Experimentally, FeNi3 (Pm-3m) has a volume of 11.14 Å³/atom (diffraction). PBE predicts that L12 FeNi₃ has an atomic volume of 11.1 Å^3/atom.

PBEsol gives Ga₃O₆Sc (No. 8) an E_f of -2.29 eV/atom.